1. Sr2AsCl (R-3m): PBEsol+D3 orientationally averaged effective hole mass (harmonic average) 0.547 m0, polycrystalline shear modulus in the Voigt-Reuss-Hill approximation 20.62 GPa, polycrystalline Young's modulus (Hill) 51.16 GPa, elastic stiffness coefficient c11 68.39 GPa, elastic stiffness coefficient c12 20.37 GPa
2. RhAgCaH6 (F-43m), -1.5% [001] uniaxial strain: LDA V/N 9 Å³ per atom
3. Al2K2Se3S (P1): PBE0 calculated E_g 4.4 eV
4. Pt2P3N (P21), -1.5% uniaxial strain along [010]: r2SCAN (remark: without LO-TO splitting) highest optical phonon frequency at Γ 723 cm-1
5. TiAg2Cl6 (R-3), with the lattice vectors of Ag2ZrCl6: vdW-DF3-opt1 calculated smallest valence-to-conduction band gap at the same k-point 1.449 eV
6. AlIn5N3P3 (P3m1), sheared by +5.4% between the [0001] and [1-100] axes: r2SCAN lowest zone-center optical phonon frequency (negative if imaginary) 35.30 cm-1
7. TaMoAsP (Imm2): HISS calculated E_g 0.0 eV
8. AuAgCs4PAs (Cm): PBEsol orientationally averaged effective hole mass (harmonic average) 0.846 m0, polycrystalline shear modulus in the Voigt-Reuss-Hill approximation 6.98 GPa, polycrystalline Young's modulus (Hill) 18.66 GPa, ω_max(Γ) of the simulation cell 293.1 cm-1, enthalpy of mixing ΔH_mix from the Amm2 end members Cs4Ag2PAs and Cs4Au2PAs -1.038 meV atom⁻¹, isotropic Poisson ratio (VRH) 0.338
9. MnHgCd2S4 (R3m): HSE06 (remark: not the ground state; doubtful: it includes the strain energy of another functional's geometry) E_f -0.7 eV/atom
10. r-BN, -2% [11-20] uniaxial strain: r²SCAN+rVV10 V/N 9 Å³ per atom [lab value: unstrained BN (F-43m): volume = 5.91 Å³/atom (diffraction)]
11. InZnAgSeS2 (P1): PBEsol (remark: doubtful: it relaxed to a cell whose proportions differ from the given one's by over 8%) bulk elastic modulus 63 GPa
12. TaNbGeSi3 (P4mm): SevenNet-0 (machine-learned potential) V/N 15 Å³ per atom
13. Ag2Hf (P4/nmm): r2SCAN (remark: without LO-TO splitting) highest optical phonon frequency at Γ 166 cm-1
14. SnInAu2 (R3m): PET-OMAD-S (machine-learned potential) (remark: without LO-TO splitting) highest optical phonon frequency at Γ 140 cm-1
15. beta-Ga2O3 (C2/m), -1.5% biaxial strain in the (001) plane: r2SCAN maximum first-shell Ga–neighbour separation r_max 2.057 Å, lattice strain Δd/d_0 of the (001) planes 0.942 %
16. ZrScLa2P4 (P2/m): rev-vdW-DF2 (remark: doubtful: it includes the strain energy of another functional's geometry) E_f -1.5 eV/atom
17. Ge2N2O (Cmc2_1), +0.8% isotropic strain within the (001) plane: r2SCAN maximum first-shell Ge–neighbour separation r_max 1.836 Å, lattice strain Δd/d_0 of the (001) planes -0.161 %
18. Zn6S5Se (C2/m): PBEsol density of electronic states g(E) within roughly 0.4 eV on either side of the Fermi level 0.279 states/eV per atom
19. CuYS2 (R-3m): r2SCAN V/N 25 Å³ per atom [lab value: CuYS2 (Pnma): volume = 21.06 Å³/atom (diffraction)]
20. SnZn2AuLa (I4mm): PBEsol electrical resistivity at 300 K 33 μΩ-cm
21. SiTe2 (P2_1/c): r²SCAN+rVV10 calculated smallest valence-to-conduction band gap at the same k-point 1.463 eV
22. NiLaCa (I4mm): rMS-RPBEl density of electronic states g(E) within roughly 0.2 eV on either side of the Fermi level 1.089 states/eV per atom
23. BaPbCdO2Br2 (Cm): r2SCAN V/N 25 Å³ per atom
24. B2AsN (P-4m2): r2SCAN lowest zone-center optical phonon frequency (negative if imaginary) 326.3 cm-1